First-principles data

With HISS, we obtain for Nb2WB6 in R-3m a computed energy gap of 0.00 eV.
With DFT-LDA, we obtain for trigonal B2NP in #156 (under 16 GPa) a computed energy gap of 0.00 eV.
Calculations on Cs2RbInI4 in P2/m with CAM-B3LYP yield a computed energy gap of 6.30 eV.
With hybrid DFT (HSE06), we obtain for monoclinic ordered Nb0.5Ta0.5Al3 in #12 a computed energy gap of 0.00 eV.
Calculations on Mg2Au3Sb in P-3m1 with DFT (PBEsol) yield a computed energy gap of 0.00 eV.
Calculations on cubic HfIr3 in #221 (under 2 GPa) with DFT-LDA yield a computed energy gap of 0.00 eV.
Calculations on orthorhombic TaNb3V4Al4 in #25 (+1% (001) biaxial strain) with vdW-DF3-opt1 yield a computed energy gap of 0.00 eV.
With PBE0, we obtain for tetragonal cadmium diarsenide in #98 (-1% (001) biaxial strain) a computed energy gap of 1.50 eV. In the lab, unstrained CdAs2 (I4122) shows a band gap of 1.0 eV (approximate value, crystalline).
Calculations on rhombohedral BiGa3Te6 in #160 with hybrid DFT (HSE06) yield a computed energy gap of 0.00 eV.
Calculations on rhombohedral Al2B3P4As in #160 with SOGGA (remark: doubtful: the gap is so narrow that the bands may be crossed or inverted) yield a computed energy gap of 0.03 eV.
With r2SCAN+D3(BJ)-ATM, we obtain for tetragonal ScAuIn5 in #123 a computed energy gap of 0.00 eV.
With hybrid DFT (HSE06), we obtain for monoclinic SnBiF5 in #15 a computed energy gap of 4.02 eV.
Calculations on orthorhombic strontium stannate in #74 (sheared by +2.25% between the [010] and [100] axes) with DFT (r2SCAN) yield a computed energy gap of 2.55 eV. In the lab, unstrained SrSnO3 (Pnma) shows a band gap of 4.1 eV.
Calculations on CTe2 in Pa-3 (at 3 GPa) with rev-vdW-DF2 yield a computed energy gap of 0.67 eV.
Calculations on tetragonal silver aluminium selenide in #115 (+1.5% (001) biaxial strain) with hybrid DFT (HSE06) yield a computed energy gap of 1.76 eV. Measurements on unstrained AgAlSe2 (I-42d) find a band gap of 2.55 eV.
With GLLB-SC, we obtain for AlBN2 in Pmn21 (-1.5% biaxial strain in the (001) plane, other dimensions held) a computed energy gap of 7.02 eV.
Calculations on tetragonal InGa2 in #139 with DFT (PBEsol) yield a computed energy gap of 0.00 eV.
Calculations on orthorhombic YO2 in #71 (keeping the LaO2 lattice) with mTASK yield a computed energy gap of 5.13 eV.
With DFT (r2SCAN), we obtain for Al3GaC2O2 in Fmm2 (+1.6% uniaxial strain along [010], other dimensions held) a computed energy gap of 1.40 eV.
With r2SCAN+D4, we obtain for trigonal InAl3N3Sb in #156 a computed energy gap of 0.00 eV.
With DFT (PBEsol), we obtain for cubic Cd2Y in #227 (keeping the Mg2Y lattice) a computed energy gap of 0.00 eV.
Calculations on trigonal Sb3Al3N2As4 in #156 with revTPSS yield a computed energy gap of 0.00 eV.
Calculations on trigonal HfNbS2Te2 in #156 with hybrid DFT (HSE06) yield a computed energy gap of 0.00 eV.
Calculations on Mg3BN3 in P4/mmm (-0.8% biaxial strain in the (001) plane) with hybrid DFT (HSE06) yield a computed energy gap of 1.44 eV.